Computed values

Compound	Space group	System	Method	Remark	Result	expt.
half-Heusler IrMnSn	-	-	PET-OMat (a learned potential that was trained on PBE), at its own relaxed structure and not DFT's	-	average volume per atom 19.3 Å³ per atom	volume 19.69 Å³/atom (diffraction)
fcc lead	-	-	hybrid DFT (HSE06)	-	stiffness matrix element C33 54.4 GPa; stiffness matrix element C44 19.7 GPa; stiffness matrix element C66 19.7 GPa	C44 14 GPa (single crystal, 298 K)
scheelite-type barium molybdate	#88	-	MS2	without LO-TO splitting	highest Γ-point phonon frequency 901 1/cm	highest zone-centre phonon 892 cm⁻¹ (spontaneous Raman)
cubic scandium fluoride (ScF3)	#221	-	HSEsol	-	calculated minimum direct band gap 9.37 eV	-
B2 AuSc	-	on the r2SCAN structure	RPA	-	atomization energy per atom 4.40 eV per atom	-
cubic YIG (Y3Fe5O12)	#230	-	r2SCAN+D4	-	spin moment per Fe atom 3.83 Bohr magnetons	ordered moment 3.75 μB (garnet, for Fe, octahedral (a) site, polarized neutron diffraction)
C15 LaRh2	#227	-	r2SCAN+D4	-	total magnetic moment per atom 0.00 μ_B/atom	-
LaNiO2	P4/mmm	-	HSE06+D3	-	compression modulus 169 GPa	-
B2 GaRh	-	-	B3LYP	-	unit-cell edge length a 3.048 Å	a = 3.01 Å (CsCl type)
TeI4	I41/amd	-	r2SCAN, corrected for spin-orbit coupling	-	enthalpy of formation -0.13 eV per atom	TeI4 (phase not stated): formation enthalpy -0.0744 eV/atom (298.15 K, heat of solution)
cubic Sc2O3	Ia-3	-	r2SCAN0	-	average volume per atom 11.8 Å³ per atom	volume 11.80 Å³/atom (diffraction)
braunite (Mn7O12Si)	-	-	DFT (r2SCAN)	-	average volume per atom 10.4 Å³ per atom	volume 10.38 Å³/atom (diffraction)
Cs2HfF6	P-3m1	-	vdW-DF2	-	enthalpy of formation -3.74 eV per atom	-
monoclinic Hg3S4Tl2	#15	-	vdW-DF2	it relaxed far from the starting structure	enthalpy of formation -0.19 eV per atom	-
monoclinic NaSb	#14	-	BEEF-vdW	-	enthalpy of formation -0.35 eV per atom	formation enthalpy -0.33 eV/atom (298 K, thermochemical tables)
rhombohedral manganese bismuth telluride (Bi2MnTe4)	#166	-	r2SCANh	-	stiffness matrix element C33 22.2 GPa; stiffness matrix element C44 10.1 GPa; stiffness matrix element C66 22.5 GPa	-
orthorhombic Ba2InSmTe5	#36	on the r2SCAN+rVV10 structure	HISS	4f levels left out	calculated minimum direct band gap 1.61 eV	-
cubic ammonium chloride (NH4Cl)	#215	-	rev-vdW-DF2	-	compression modulus 26 GPa	NH4Cl (solid, Pm-3m): bulk modulus 18.2 GPa (single crystal, 300 K, from single-crystal elastic constants, cubic)
Ruddlesden–Popper O7Sr3Ti2	#139	-	SCAN	-	average volume per atom 12.8 Å³ per atom	volume 12.92 Å³/atom (diffraction)
hexagonal barium manganite (BaMnO3)	#186	-	r2SCAN+rVV10	-	enthalpy of formation -2.69 eV per atom	-
rhombohedral Al2Li3	#166	-	HSE06+D3	-	average volume per atom 14.8 Å³ per atom	-
hexagonal B20Eu9MgO41S2	#176	-	revPBE+D3	-	average volume per atom 10.2 Å³ per atom	-
monoclinic Cs2Ge3S8Zn	#14	-	HSEsol	it relaxed far from the starting structure	average volume per atom 28.0 Å³ per atom	volume 27.55 Å³/atom (293 K, diffraction)
hexagonal GaTi2	#194	-	revPBE+D3	-	total magnetic moment per atom 0.00 μ_B/atom	-
europium iron garnet (Eu3Fe5O12)	-	-	r2SCAN+rVV10	-	effective isotropic shear modulus μ 72.1 GPa; isotropic modulus of elasticity E 188 GPa; aggregate Poisson's ratio 0.302; stiffness matrix element C11 261 GPa; stiffness matrix element C12 106 GPa; stiffness matrix element C13 106 GPa	shear modulus 74.5 GPa (garnet, 298 K, Hill average of single-crystal stiffnesses), Young's modulus 192.6 GPa (garnet, 298 K, Hill average of single-crystal stiffnesses), Poisson's ratio 0.293 (garnet, 298 K, Hill average of single-crystal stiffnesses), C11 251 GPa (garnet, single crystal, 300 K), C12 107 GPa (ultrasonic velocities)
L12 Pt3Tm	-	-	vdW-DF-cx	-	unit-cell edge length a 4.040 Å	a = 4.042 Å (ordered Cu3Au type)
B1 zirconium carbide	-	-	BEEF-vdW	-	average volume per atom 13.1 Å³ per atom	volume 12.98 Å³/atom (298 K, diffraction)
trirutile-type nickel tantalate	-	-	r2SCAN0	-	unit-cell edge length a 4.701 Å; cell parameter along the c axis 9.088 Å	a = 4.7, c = 9.1 Å (trirutile)
cubic Ru2SiTi	#225	-	rVV10	-	average volume per atom 13.7 Å³ per atom	-
cubic cesium tin(IV) iodide (Cs2SnI6)	#225	-	BEEF-vdW	without LO-TO splitting	highest Γ-point phonon frequency 144 1/cm	-
hexagonal lanthanum oxide	#164	-	hybrid DFT (HSE06)	-	calculated VBM–CBM gap 5.28 eV	band gap 6.0 eV (indirect, approximate)
orthorhombic Ga2GeS6Sn	#43	-	RPBE	-	unit-cell edge length a 7.434 Å; b 46.970 Å; cell parameter along the c axis 12.508 Å	a = 7.229, b = 45.366, c = 11.607 Å (298 K, diffraction, on the paper's own axes)